Hg2SbF7 (space group Cmcm) | HSE06 | computed E_g^dir 3.75 eV
GaSSi (space group R-3m) | HSE06 | computed E_g^dir 1.79 eV
Li2TlGaS4 (space group I-4) | r2SCAN | computed E_g^dir 2.21 eV
BrC3Se (space group C2/c) | PBE+D3 | computed E_g^dir 1.35 eV
MgAl2Te4 (space group R-3m) | HSE06 | computed E_g^dir 1.46 eV
CCs3FO3 (space group R-3c) | HSE06 | computed E_g^dir 5.15 eV
AsCaCs (space group P4/nmm) | HSE06 | computed E_g^dir 2.52 eV
Br4K2Pd (space group P4/mmm) | HSE06 | computed E_g^dir 2.52 eV; vs experiment: optical gap = 1.82 eV (single crystal, 8 K, optical absorption)
PdS3Si (space group Pmma) | HSE06+D3 | computed E_g^dir 2.22 eV | volumetric mass density 3.90 g/cm³ | signed distance to the hull of all other phases (positive above) 25 meV/atom
KInS2 (space group R-3m) | HSE06 | computed E_g^dir 3.11 eV
monoclinic NiP2 | HSE06 | computed E_g^dir 1.50 eV; vs experiment: optical gap = 0.73 eV (298 K)
TlSiH2Br (space group P21/m) | HSE06 | computed E_g^dir 2.87 eV
CuGe2P3 (space group Cc) | HSE06 | computed E_g^dir 1.13 eV; vs experiment: CuGe2P3 (E1, F-43m): optical gap = 0.9 eV (powder, 300 K, diffuse reflection)
F3NO (space group R3m) | HSE06 | computed E_g^dir 8.02 eV
AlN (space group Fm-3m) | HSE06 | computed E_g^dir 7.35 eV | volumetric mass density 4.16 g/cm³ | signed distance to the hull of all other phases (positive above) 145 meV/atom; vs experiment: AlN (F-43m): smallest direct gap = 5.93 eV (film, spectroscopic ellipsometry); AlN (wurtzite, P63mc): density = 3.27 g/cm³ (ceramic)
MgO4Sc2 (space group Imma) | HSE06 | computed E_g^dir 6.15 eV